Relaxed structures from a DFT study of interstitial Ar in LiNbO3 (R3c)

They can include metastable forms and reference structures, such as a clean host or a free molecule. Learned potentials proposed many of the starting structures, and made any amorphous part.

A periodic cell (ArLi38Nb38O114, charge +4), relaxed in r2SCAN:
191
Lattice="7.7065 10.3818 4.6279 12.8441 -1.4831 -4.6279 -5.1376 11.8649 -4.6279" pbc="T T T"
O 8.376 8.973 -7.679
O 6.126 10.508 -7.659
O 8.606 11.728 -7.65
Li 10.251 8.88 -6.972
Li 7.633 13.305 -6.951
Li 5.117 8.906 -6.928
Nb 10.271 5.911 -6.205
Nb 2.551 10.375 -6.206
Nb 7.692 10.377 -6.218
Nb 10.087 14.716 -6.075
O 9.594 7.475 -5.353
O 6.709 9.011 -5.351
O 11.871 9.019 -5.369
O 9.387 10.199 -5.371
O 1.864 11.928 -5.352
O 12.116 11.942 -5.382
O 6.835 14.612 -5.351
O 11.879 14.657 -5.442
O 12.18 2.984 -5.313
O 9.268 4.567 -5.331
O 6.778 5.73 -5.345
O 11.951 5.723 -5.325
O 4.44 7.458 -5.327
O 1.553 9.015 -5.342
O -0.909 10.199 -5.34
O 4.228 10.191 -5.342
O 6.99 11.903 -5.335
O 9.263 13.295 -5.286
O 4.136 13.469 -5.347
O 11.808 17.978 -5.341
O 9.519 16.254 -5.219
Li 7.701 7.38 -4.726
Li 10.259 2.969 -4.601
Li 2.553 7.424 -4.626
Li 12.885 7.376 -4.624
Li 0.003 11.839 -4.609
Li 5.101 11.843 -4.616
Li 10.275 11.799 -4.555
Li 12.8 16.32 -4.639
Li 15.313 20.704 -4.611
Li 7.652 16.283 -4.542
Nb -2.703 13.164 -4.102
Nb 10.371 8.919 -4.016
Nb 10.238 -0.017 -3.902
Nb 7.685 4.449 -3.896
Nb 12.857 4.414 -3.918
Nb -0.011 8.893 -3.892
Nb 5.152 8.914 -3.919
Nb 2.567 13.339 -3.914
Nb 7.627 13.31 -3.856
Nb 12.807 13.364 -3.924
Nb 10.245 17.812 -3.887
Nb 15.394 17.788 -3.887
O -1.735 14.988 -3.262
O 5.867 1.499 -3.088
O 8.409 6.018 -3.095
O 8.624 8.798 -3.08
O 10.965 10.443 -3.056
O -1.598 12.034 -3.054
O 3.211 14.913 -3.057
O 13.489 14.908 -3.075
O 8.569 -0.198 -3.031
O 10.935 1.535 -3.037
O 8.692 3.107 -3.015
O 13.874 3.077 -2.961
O 11.192 4.239 -3.034
O 3.222 5.948 -3.021
O 13.496 5.981 -3.01
O 1.01 7.543 -3.014
O 6.16 7.549 -3.045
O 11.249 7.528 -3.045
O -1.681 8.711 -3.02
O 3.477 8.696 -3.02
O 13.782 8.659 -3.01
O 0.663 10.449 -3.037
O 5.801 10.454 -3.042
O 16.076 10.493 -3.04
O 3.534 11.976 -3.036
O 8.66 11.97 -3.005
O 13.802 12.02 -3.042
O 0.873 13.182 -3.043
O 5.952 13.185 -3.017
O 11.131 13.171 -3.044
O 16.276 13.19 -3.02
O 8.343 14.853 -3.019
O 6.096 16.435 -3.019
O 11.248 16.442 -3.038
O 16.392 16.44 -3.014
O 0.952 16.516 -3.023
O 8.573 17.605 -3.015
O 13.72 17.634 -3.017
O 3.429 17.65 -3.045
O 10.931 19.337 -3.013
O 3.543 3.162 -2.944
O 6.012 4.3 -2.949
Li 5.115 5.998 -2.632
Li 7.781 1.451 -2.304
Li -0.011 5.942 -2.306
Li 10.257 5.862 -2.345
Li 15.169 6.649 -2.259
Li 2.568 10.369 -2.331
Li 7.666 10.448 -2.3
Li 12.873 10.391 -2.336
Li 5.083 14.842 -2.275
Li 10.245 14.835 -2.35
Li 15.376 14.847 -2.287
Li 0.057 14.905 -2.298
Li 7.73 19.241 -2.277
Nb 5.225 2.732 -1.766
Nb 7.869 7.579 -1.777
Nb 5.169 20.64 -1.661
Nb 10.302 2.932 -1.607
Nb 2.582 7.427 -1.627
Nb 12.731 7.377 -1.599
Nb 17.979 7.456 -1.584
Nb 10.26 11.848 -1.604
Nb -0.003 11.925 -1.645
Nb 5.102 11.881 -1.586
Nb 15.394 11.882 -1.581
Nb 2.54 16.335 -1.591
Nb 7.666 16.309 -1.587
Nb 12.82 16.325 -1.614
Li 2.308 4.355 -1.282
O 4.133 1.577 -0.761
O 1.598 2.644 -0.816
O 6.968 5.953 -0.823
O 4.324 7.105 -0.758
O 9.424 7.251 -0.756
O 4.107 10.5 -0.751
O 14.382 10.496 -0.755
O 1.823 -0.023 -0.729
O 6.817 2.771 -0.743
O 9.629 4.505 -0.731
O 11.833 6.007 -0.708
O 1.578 6.066 -0.732
O 14.421 7.239 -0.679
O 1.923 8.925 -0.697
O 7.007 8.906 -0.732
O 12.084 8.965 -0.735
O 17.259 8.966 -0.709
O 19.497 10.45 -0.726
O 9.269 10.483 -0.741
O 1.649 11.709 -0.72
O 6.783 11.652 -0.739
O 11.924 11.696 -0.706
O 17.059 11.692 -0.705
O 4.417 13.415 -0.708
O 9.56 13.385 -0.708
O 14.705 13.416 -0.689
O 6.691 14.945 -0.702
O 11.84 14.933 -0.737
O 1.531 14.973 -0.748
O 4.222 16.143 -0.717
O 9.366 16.136 -0.726
O 7.008 17.849 -0.701
O 1.869 17.872 -0.712
O 4.138 19.381 -0.722
O 1.669 20.573 -0.725
O 4.495 4.356 -0.445
Li 12.826 13.346 -0.123
Li 7.836 4.287 -0.046
Li 10.215 8.907 0.017
Li 15.377 8.905 0.021
Li 5.093 8.957 -0.001
Li 7.658 13.302 -0.012
Li 2.534 13.402 0.028
Li 5.129 17.793 0.055
O 3.305 4.143 0.335
Nb 5.634 6.067 0.434
Nb 12.791 10.275 0.644
Nb 10.245 14.829 0.62
Nb 10.228 5.891 0.699
Nb 7.689 10.36 0.706
Nb 2.559 10.464 0.683
Nb 5.092 14.856 0.714
O 3.637 9.119 1.547
O 8.351 11.924 1.54
O 5.905 7.524 1.559
O 10.973 7.463 1.572
O 8.711 9.009 1.574
O 13.809 9.009 1.585
O 6.035 10.225 1.608
O 11.166 10.219 1.606
O 6.103 13.463 1.577
O 5.811 16.37 1.604
Ar 3.304 6.319 1.662
O 8.661 14.657 1.682
Li 10.212 11.888 2.201
Li 5.081 11.86 2.317
Li 7.725 7.465 2.412
Nb 7.584 13.29 2.99

A periodic cell (ArLi38Nb38O114, charge +4), relaxed in r2SCAN with forces of up to 0.11 eV/Å left:
191
Lattice="7.7065 10.3818 4.6279 12.8441 -1.4831 -4.6279 -5.1376 11.8649 -4.6279" pbc="T T T"
Li 7.721 10.396 -9.243
O 8.402 8.998 -7.655
O 8.588 11.716 -7.676
O 6.133 10.504 -7.648
Li 5.148 8.902 -6.907
Li 10.207 8.855 -6.916
Li 7.627 13.343 -6.924
Nb 10.118 14.858 -6.31
Nb 10.203 5.917 -6.23
Nb 2.582 10.384 -6.221
Nb 7.71 10.41 -6.212
O 11.915 5.733 -5.36
O 11.833 9.029 -5.357
O 1.859 11.941 -5.37
O 7.023 11.953 -5.356
O 12.132 11.959 -5.392
O 4.149 13.47 -5.36
O 6.797 14.665 -5.352
O 11.886 14.762 -5.37
O 12.113 3.028 -5.341
O 9.192 4.557 -5.336
O 6.806 5.757 -5.261
O 4.461 7.481 -5.335
O 9.575 7.464 -5.335
O 6.707 9.048 -5.348
O 1.565 9.051 -5.334
O -0.874 10.227 -5.312
O 4.24 10.225 -5.327
O 9.385 10.208 -5.347
O 9.277 13.48 -5.345
O 9.57 16.385 -5.348
O 11.863 17.902 -5.303
Li 12.756 7.418 -4.671
Li 2.557 7.457 -4.657
Li -0.001 11.891 -4.726
Li 10.184 2.935 -4.629
Li 7.688 7.519 -4.619
Li 5.165 11.869 -4.614
Li 10.232 11.857 -4.595
Li 7.695 16.319 -4.584
Li 12.857 16.407 -4.575
O 14.747 11.433 -4.278
Nb 12.69 13.564 -4.124
Nb 2.589 13.343 -3.997
Nb -2.65 13.464 -3.998
Nb 10.277 -0.017 -3.889
Nb 12.784 4.501 -3.945
Nb -0.008 8.926 -3.88
Nb 5.156 8.894 -3.907
Nb 10.272 8.898 -3.901
Nb 7.686 13.369 -3.897
Nb 10.279 17.79 -3.872
Nb 15.41 17.859 -3.9
Nb 7.798 4.662 -3.782
O 13.771 11.805 -3.258
O 5.793 1.591 -3.09
O 10.922 1.563 -3.059
O 8.671 3.12 -3.078
O 13.795 3.083 -3.06
O 3.47 8.703 -3.051
O -1.636 11.988 -3.074
O 1.01 16.459 -3.094
O 16.43 16.465 -3.054
O 8.591 -0.169 -3.047
O 3.506 3.136 -3
O 6.088 4.312 -3.021
O 11.153 4.306 -3.017
O 3.263 5.996 -3.044
O 13.532 5.983 -3.04
O 0.99 7.543 -3.049
O 6.184 7.553 -3.038
O 11.307 7.56 -3.04
O -1.67 8.713 -2.994
O 13.819 8.691 -3.003
O 8.603 8.752 -3.017
O 16.456 10.009 -2.99
O 5.815 10.453 -3.027
O 10.947 10.455 -3.044
O 3.526 12.015 -2.993
O 8.705 12.005 -3.037
O 16.284 13.076 -2.972
O 6.022 13.154 -3.026
O 11.202 13.176 -3.04
O -1.881 14.898 -3.027
O 8.375 14.898 -3.02
O 13.534 14.887 -3.05
O 6.118 16.44 -3.014
O 11.279 16.427 -3.009
O 3.463 17.649 -3.045
O 8.594 17.621 -3.01
O 13.765 17.621 -2.991
O 10.961 19.333 -3.006
O 8.542 6.087 -2.93
O 0.706 10.452 -2.944
O 0.963 13.153 -2.945
O 3.217 14.821 -2.942
Li 15.464 14.839 -2.839
Li 2.621 10.329 -2.458
Li 7.695 1.503 -2.396
Li 0.051 14.871 -2.441
Li 5.185 5.949 -2.304
Li -0.059 5.979 -2.317
Li 12.779 10.282 -2.291
Li 7.703 10.405 -2.308
Li 5.143 14.81 -2.323
Li 10.255 14.847 -2.284
Li 7.736 19.305 -2.275
Li 15.407 5.852 -2.215
Li 10.368 5.989 -2.213
Nb 15.708 11.369 -2.004
Nb -0.246 11.905 -1.763
Nb 2.602 7.319 -1.681
Nb -0.05 3.002 -1.607
Nb 5.15 2.998 -1.6
Nb 10.265 2.995 -1.605
Nb 12.88 7.409 -1.587
Nb 18.009 7.369 -1.564
Nb 5.146 11.826 -1.589
Nb 10.262 11.852 -1.623
Nb 7.676 16.342 -1.585
Nb 12.846 16.32 -1.56
Nb 2.568 16.444 -1.647
Nb 5.16 20.779 -1.58
Nb 7.724 7.493 -1.534
Li 2.614 13.628 -1.288
Ar 14.339 13.325 -0.9
O 1.83 8.947 -0.786
O 4.089 10.46 -0.755
O 14.465 10.504 -0.846
O 17.073 11.635 -0.77
O 11.951 11.668 -0.764
O 1.478 15.107 -0.802
O 1.9 0.099 -0.748
O 4.161 1.641 -0.709
O 1.671 2.848 -0.724
O 6.818 2.82 -0.715
O 4.461 4.539 -0.745
O 9.583 4.515 -0.702
O 1.559 6.064 -0.733
O 6.722 6.103 -0.734
O 11.846 6.059 -0.717
O 14.54 7.22 -0.702
O 4.24 7.265 -0.733
O 9.401 7.293 -0.667
O 17.335 8.904 -0.686
O 7.016 9.02 -0.708
O 12.188 8.964 -0.747
O 9.284 10.514 -0.717
O 19.565 10.51 -0.721
O 6.799 11.697 -0.691
O 4.455 13.398 -0.746
O 9.607 13.415 -0.714
O 6.683 14.963 -0.699
O 11.855 14.955 -0.693
O 4.169 16.131 -0.65
O 9.369 16.147 -0.719
O 1.874 17.916 -0.695
O 7.014 17.865 -0.684
O 4.167 19.427 -0.71
O 1.715 20.599 -0.7
O 1.562 11.761 -0.421
Li 2.586 4.518 -0.027
Li 7.682 4.503 -0.001
Li 5.216 8.896 0.02
Li 10.313 8.927 0.037
Li 15.426 8.874 0.045
Li 7.691 13.344 -0.004
Li 5.127 17.81 0.036
Li 12.406 13.265 0.211
Nb 2.586 10.02 0.636
Nb 5.124 5.964 0.71
Nb 10.309 5.964 0.722
Nb 7.745 10.397 0.739
Nb 12.877 10.378 0.682
Nb 5.122 14.803 0.689
Nb 10.195 14.842 0.692
O 3.443 5.75 1.568
O 5.867 7.451 1.615
O 10.991 7.476 1.625
O 3.589 8.801 1.599
O 8.75 9.04 1.595
O 13.871 9.031 1.558
O 6.075 10.12 1.606
O 11.224 10.202 1.579
O 8.391 11.956 1.6
O 6.119 13.446 1.6
O 8.55 14.696 1.594
O 5.752 16.335 1.617
Li 7.746 7.479 2.325
Li 10.286 11.858 2.286
Li 5.419 11.726 2.351

A periodic cell (ArLi16Nb16O48, charge +3, atomic moments summing to 0.9 μB), relaxed in r2SCAN with forces of up to 0.22 eV/Å left:
81
Lattice="-5.1376 -8.8986 0 -10.2753 0 0 -5.1376 -2.9662 -9.2559" pbc="T T T"
Li -17.963 -7.432 -9.23
Li -12.717 -7.368 -9.236
Li -10.229 -3.007 -9.193
Nb -12.879 -10.307 -8.638
Nb -15.395 -6.059 -8.631
Nb -10.177 -5.951 -8.571
Nb -17.963 -10.362 -8.545
O -6.858 -3.13 -7.978
O -9.402 -10.579 -7.671
O -12.073 -8.895 -7.669
O -9.182 -7.284 -7.665
O -11.876 -6.214 -7.689
O -6.743 -6.119 -7.67
O -14.656 -4.424 -7.725
O -14.437 -10.575 -7.641
O -17.246 -8.86 -7.634
O -14.357 -7.297 -7.649
Li -12.738 -4.534 -7.589
O -9.622 -4.393 -7.643
O -11.83 -2.827 -7.636
Li -10.163 -8.805 -6.998
Li -15.343 -8.922 -6.883
Li -7.857 -4.595 -6.936
Nb -5.445 -3.142 -6.776
Nb -12.78 -7.378 -6.22
Nb -7.614 -7.416 -6.226
Nb -10.267 -2.975 -6.192
O -11.851 -10.461 -5.885
O -13.82 -8.727 -5.352
O -8.296 -5.853 -5.366
O -6.049 -4.276 -5.428
Ar -13.514 -2.858 -5.42
O -10.655 -10.472 -5.282
O -16.041 -10.319 -5.321
O -8.657 -8.738 -5.33
O -11.098 -7.675 -5.334
O -16.246 -7.57 -5.311
O -13.407 -5.84 -5.312
O -8.588 -3.184 -5.329
O -11.194 -4.348 -5.24
Li -10.131 -5.947 -4.732
Li -15.33 -5.844 -4.622
Li -7.502 -9.965 -4.423
Li -7.923 -1.502 -4.44
Nb -15.294 -8.83 -3.911
Nb -7.673 -4.454 -3.907
Nb -10.16 -8.781 -3.829
Nb -12.628 -4.647 -3.752
O -6.607 -5.785 -3.065
O -4.129 -4.638 -3.072
O -6.961 -2.886 -3.074
O -4.025 -1.341 -3.083
O -11.842 -9.095 -3.048
O -6.69 -9.072 -2.992
O -14.613 -7.341 -2.996
O -9.416 -7.304 -2.978
O -9.317 -4.637 -3
O -12.101 -3.006 -2.986
O -9.212 -1.328 -3.007
O -11.738 -6.033 -2.932
Li -5.04 -2.978 -2.405
Li -10.219 -2.925 -2.359
Li -7.531 -7.415 -2.335
Li -12.799 -7.53 -2.224
Nb -10.192 -5.982 -1.553
Nb -5.072 -5.906 -1.611
Nb -7.608 -1.524 -1.615
Nb -2.523 -1.477 -1.6
O -8.379 -8.81 -0.801
O -6.073 -7.28 -0.758
O -5.752 -4.369 -0.753
O -11.095 -1.73 -0.781
O -13.405 -8.844 -0.736
O -13.667 -6.115 -0.702
O -8.485 -6.06 -0.693
O -10.925 -4.431 -0.72
O -8.607 -2.851 -0.693
O -3.505 -2.847 -0.715
O -5.971 -1.659 -0.686
O -11.149 -7.304 -0.637
Li -15.341 -8.925 -0.53

A periodic cell (ArLi16Nb16O48, charge +3, atomic moments summing to 0.9 μB), relaxed in r2SCAN with forces of up to 0.49 eV/Å left:
81
Lattice="-5.1376 -8.8986 0 -10.2753 0 0 -5.1376 -2.9662 -9.2559" pbc="T T T"
Li -15.418 -11.826 -9.189
Li -10.343 -11.712 -9.233
Nb -15.167 -5.703 -9.051
Nb -18.02 -10.356 -8.541
Nb -12.902 -10.311 -8.523
Nb -10.305 -5.906 -8.514
O -14.059 -7.229 -7.889
O -9.427 -10.594 -7.665
Ar -7.119 -5.613 -7.712
O -14.781 -4.463 -7.713
O -6.719 -2.77 -7.676
O -14.549 -10.555 -7.626
O -17.438 -8.791 -7.62
O -12.142 -8.83 -7.609
O -15.372 -7.308 -7.602
O -9.311 -7.267 -7.592
O -11.946 -6.109 -7.61
O -9.642 -4.35 -7.634
O -11.915 -2.837 -7.649
Li -10.313 -8.951 -7.055
Li -12.925 -4.479 -6.901
Li -15.604 -9.059 -6.777
Li -7.921 -3.856 -6.741
Nb -10.421 -2.977 -6.217
Nb -5.19 -2.922 -6.217
Nb -7.914 -7.566 -6.063
Nb -12.724 -7.436 -6.129
O -13.906 -8.724 -5.4
O -13.554 -5.907 -5.369
O -6.249 -4.299 -5.391
O -13.796 -3.188 -5.365
O -16.171 -10.309 -5.331
O -11.021 -10.327 -5.301
O -16.436 -7.573 -5.336
O -11.071 -7.577 -5.278
O -8.463 -5.957 -5.262
O -11.336 -4.35 -5.318
O -8.747 -3.13 -5.271
O -8.754 -8.978 -5.233
Li -12.959 -10.386 -4.677
Li -5.202 -5.926 -4.677
Li -10.296 -5.868 -4.556
Li -12.844 -1.603 -4.582
Nb -15.466 -8.856 -3.911
Nb -10.29 -8.905 -3.857
Nb -12.923 -4.469 -3.915
Nb -7.725 -4.431 -3.913
O -12.036 -8.97 -3.064
O -14.776 -7.318 -3.051
O -4.316 -4.626 -3.052
O -12.24 -2.9 -3.07
O -7.04 -2.872 -3.071
O -9.301 -1.307 -3.066
O -6.871 -9.066 -3.041
O -11.897 -5.797 -2.999
O -6.767 -5.785 -2.999
O -9.423 -4.661 -3.035
O -4.234 -1.403 -2.953
O -9.622 -7.404 -2.948
Li -10.313 -2.946 -2.833
Li -7.717 -7.403 -2.268
Li -12.921 -7.318 -2.289
Li -5.196 -3.028 -2.29
Nb -2.675 -1.448 -1.651
Nb -7.601 -1.319 -1.719
Nb -10.328 -5.905 -1.599
Nb -5.188 -5.93 -1.625
O -8.543 -2.907 -0.9
O -11.121 -1.568 -0.823
O -13.581 -8.884 -0.697
O -8.401 -8.838 -0.7
O -11.313 -7.261 -0.684
O -6.212 -7.239 -0.725
O -13.782 -6.167 -0.738
O -8.663 -6.062 -0.675
O -11.012 -4.336 -0.701
O -5.765 -4.343 -0.721
O -3.536 -2.828 -0.686
O -6.04 -1.619 -0.71
Li -12.939 -4.542 -0.215
Li -7.586 -4.493 -0.237

A periodic cell (ArLi16Nb16O48, charge +2), relaxed in r2SCAN with forces of up to 0.62 eV/Å left:
81
Lattice="-5.1376 -8.8986 0 -10.2753 0 0 -5.1376 -2.9662 -9.2559" pbc="T T T"
Li -7.753 -7.387 -9.183
Li -12.893 -7.251 -9.237
Nb -13.072 -10.051 -8.85
Nb -17.766 -10.383 -8.707
Nb -10.365 -6 -8.594
Nb -15.435 -5.948 -8.493
O -10.349 -10.976 -7.955
O -14.529 -10.579 -7.729
O -17.277 -8.864 -7.664
O -12.204 -8.874 -7.678
O -14.453 -7.348 -7.667
O -12.027 -6.18 -7.685
O -9.784 -4.403 -7.704
O -11.902 -2.866 -7.66
O -9.286 -7.213 -7.602
O -6.838 -6.189 -7.647
Ar -7.222 -3.435 -7.644
O -14.738 -4.507 -7.504
O -9.177 -10.26 -7.434
Li -12.807 -4.511 -6.965
Li -15.387 -8.934 -6.905
Li -10.368 -8.825 -6.883
Li -8.309 -5.163 -6.931
Nb -7.673 -7.564 -6.19
Nb -12.886 -7.433 -6.21
Nb -10.328 -2.98 -6.229
Nb -5.01 -2.976 -6.141
O -16.125 -10.327 -5.375
O -13.857 -8.828 -5.355
O -11.191 -7.647 -5.363
O -10.988 -10.384 -5.321
O -8.695 -8.83 -5.273
O -16.277 -7.613 -5.329
O -8.361 -5.975 -5.312
O -13.546 -5.896 -5.329
O -11.276 -4.37 -5.332
O -8.664 -3.191 -5.343
O -13.618 -3.102 -5.301
O -6.058 -4.301 -5.231
Li -10.251 -6.003 -4.732
Li -15.419 -5.954 -4.633
Li -7.721 -1.508 -4.62
Li -2.54 -1.468 -4.546
Nb -7.672 -4.456 -3.971
Nb -15.41 -8.934 -3.93
Nb -10.313 -8.922 -3.886
Nb -12.863 -4.427 -3.926
O -6.819 -9.148 -3.06
O -6.737 -5.817 -3.06
O -9.441 -4.643 -3.087
O -12.003 -9.094 -3.03
O -14.768 -7.4 -3.002
O -9.617 -7.379 -3.04
O -11.937 -5.891 -3.037
O -4.253 -4.649 -3.026
O -12.168 -2.951 -2.986
O -7.083 -2.929 -3.017
O -9.309 -1.384 -3.014
O -4.183 -1.394 -3.014
Li -7.687 -7.472 -2.525
Li -12.917 -7.476 -2.4
Li -5.181 -2.964 -2.319
Li -10.285 -2.913 -2.262
Nb -10.406 -5.794 -1.801
Nb -5.163 -5.931 -1.641
Nb -7.737 -1.501 -1.609
Nb -2.611 -1.492 -1.597
O -6.295 -7.279 -0.861
O -8.428 -8.808 -0.766
O -8.674 -5.874 -0.761
O -13.526 -8.827 -0.699
O -11.185 -7.301 -0.741
O -13.804 -6.151 -0.693
O -11.033 -4.391 -0.745
O -5.881 -4.408 -0.74
O -8.776 -2.814 -0.712
O -3.591 -2.845 -0.694
O -6.066 -1.693 -0.748
O -11.218 -1.649 -0.679
Li -15.423 -8.842 -0.473
Li -5.089 -0.103 -0.008

A periodic cell (ArLi16Nb16O48, charge +1, atomic moments summing to 0.9 μB), relaxed in r2SCAN with forces of up to 0.34 eV/Å left:
81
Lattice="-5.1376 -8.8986 0 -10.2753 0 0 -5.1376 -2.9662 -9.2559" pbc="T T T"
Nb -15.449 -5.91 -8.558
Nb -10.288 -5.903 -8.559
Li -12.875 -4.418 -8.615
Nb -17.972 -10.364 -8.542
Nb -12.956 -10.359 -8.492
O -14.635 -10.524 -7.658
O -17.287 -8.805 -7.695
O -14.438 -7.281 -7.69
O -9.314 -7.296 -7.69
O -12.019 -6.001 -7.689
O -14.638 -4.413 -7.664
O -9.62 -4.371 -7.676
O -9.316 -10.499 -7.602
O -12.194 -8.824 -7.648
O -6.836 -6.077 -7.648
O -11.935 -2.924 -7.639
O -6.802 -2.77 -7.608
Li -10.309 -8.897 -6.969
Li -15.439 -8.846 -6.972
Li -7.733 -4.411 -6.961
Li -12.895 -4.462 -6.539
Nb -12.879 -7.398 -6.259
Nb -7.737 -7.4 -6.279
Nb -5.147 -2.954 -6.289
Nb -10.331 -2.945 -6.24
O -16.149 -10.318 -5.358
O -10.94 -10.3 -5.406
O -8.705 -8.762 -5.372
O -13.88 -8.749 -5.375
O -16.347 -7.585 -5.363
O -11.186 -7.552 -5.396
O -8.436 -5.852 -5.388
O -6.161 -4.313 -5.437
O -8.645 -3.111 -5.388
O -13.552 -5.869 -5.321
O -11.3 -4.33 -5.318
O -13.775 -3.167 -5.336
Li -12.819 -10.348 -4.834
Li -5.183 -5.897 -4.69
Li -10.302 -5.928 -4.642
Li -2.618 -1.504 -4.64
Nb -15.469 -8.859 -3.952
Nb -10.269 -8.859 -3.992
Nb -7.758 -4.457 -4.007
Nb -12.828 -4.44 -3.902
O -11.985 -9.046 -3.184
O -6.708 -5.768 -3.151
O -6.972 -2.896 -3.154
O -14.778 -7.328 -3.057
O -9.601 -7.332 -3.073
O -9.388 -4.583 -3.055
O -4.294 -4.549 -3.051
O -12.205 -2.886 -3.085
O -9.338 -1.345 -3.052
O -4.199 -1.341 -3.061
O -6.849 -9.077 -3.039
O -11.895 -5.815 -3.002
Li -7.727 -7.377 -2.418
Li -12.86 -7.447 -2.328
Li -10.346 -2.943 -2.3
Li -5.154 -2.905 -2.329
Nb -7.669 -1.518 -1.862
Nb -5.098 -5.757 -1.724
Nb -10.286 -5.92 -1.609
Nb -2.672 -1.485 -1.632
O -6.556 -6.92 -0.894
O -13.082 -8.868 -0.766
O -3.658 -2.878 -0.762
O -11.364 -1.983 -0.773
O -6.056 -1.746 -0.755
O -8.406 -8.846 -0.684
O -11.199 -7.253 -0.672
O -13.818 -6.152 -0.725
O -8.639 -6.027 -0.676
O -10.957 -4.432 -0.687
O -5.886 -4.378 -0.734
O -8.7 -2.704 -0.717
Ar -15.478 -8.657 -0.638
Li -5.183 -0.026 -0.057
Li -7.755 -4.402 -0.01
Li -2.579 -4.42 -0.015

A periodic cell (ArLi16Nb16O48, charge +1, atomic moments summing to 0.9 μB), relaxed in r2SCAN with forces of up to 0.37 eV/Å left:
81
Lattice="-5.1376 -8.8986 0 -10.2753 0 0 -5.1376 -2.9662 -9.2559" pbc="T T T"
Nb -12.829 -10.422 -8.587
Li -10.275 -8.969 -8.609
Nb -10.251 -5.975 -8.577
Nb -17.934 -10.357 -8.532
Nb -15.418 -6.006 -8.537
O -14.522 -10.596 -7.708
O -12.033 -8.896 -7.674
O -17.233 -8.837 -7.693
O -14.384 -7.379 -7.711
O -9.33 -7.425 -7.698
O -11.94 -6.161 -7.72
O -6.828 -6.158 -7.656
O -9.576 -4.428 -7.703
O -11.878 -2.877 -7.662
O -6.724 -2.848 -7.666
O -9.343 -10.442 -7.626
O -14.719 -4.51 -7.627
Li -15.361 -8.941 -6.996
Li -12.838 -4.512 -6.979
Li -7.679 -4.469 -7.019
Li -10.254 -8.935 -6.544
Nb -12.815 -7.471 -6.28
Nb -7.685 -7.461 -6.268
Nb -10.266 -2.991 -6.295
Nb -5.117 -3.003 -6.306
O -16.083 -10.36 -5.385
O -10.902 -10.367 -5.368
O -13.824 -8.826 -5.41
O -16.31 -7.637 -5.372
O -13.496 -5.932 -5.407
O -8.423 -5.909 -5.411
O -11.237 -4.38 -5.402
O -6.141 -4.343 -5.418
O -13.714 -3.196 -5.432
O -8.593 -3.161 -5.388
O -8.67 -8.812 -5.347
O -11.15 -7.646 -5.347
Li -15.398 -5.95 -4.804
Li -12.785 -10.389 -4.731
Li -10.289 -5.997 -4.661
Li -12.836 -1.556 -4.673
Nb -15.397 -8.971 -3.97
Nb -12.788 -4.488 -4.014
Nb -7.747 -4.517 -4.049
Nb -10.228 -8.944 -3.907
O -11.938 -9.172 -3.159
O -6.721 -5.863 -3.19
O -4.244 -4.616 -3.156
O -14.7 -7.395 -3.114
O -11.855 -5.852 -3.075
O -9.374 -4.644 -3.076
O -6.951 -2.996 -3.096
O -12.16 -2.942 -3.141
O -9.244 -1.414 -3.073
O -4.14 -1.448 -3.061
O -6.767 -9.136 -3.041
O -9.555 -7.407 -3.033
Li -12.806 -7.482 -2.475
Li -7.673 -7.455 -2.317
Li -10.313 -3.007 -2.336
Li -5.072 -3.025 -2.33
Nb -5.133 -5.893 -1.86
Nb -7.592 -1.707 -1.769
Nb -2.599 -1.571 -1.657
Nb -10.247 -5.955 -1.633
O -12.931 -8.728 -0.937
O -6.302 -6.975 -0.799
O -5.77 -4.406 -0.775
O -3.6 -2.924 -0.76
O -11.322 -2.075 -0.78
O -5.982 -1.736 -0.776
O -8.305 -8.881 -0.747
O -11.194 -7.31 -0.677
O -13.853 -6.179 -0.709
O -8.638 -6.09 -0.694
O -10.962 -4.505 -0.698
O -8.686 -2.828 -0.737
Ar -15.136 -8.956 -0.649
Li -12.837 -4.483 -0.076
Li -7.674 -4.482 -0.022
Li -5.107 -0.042 -0.035
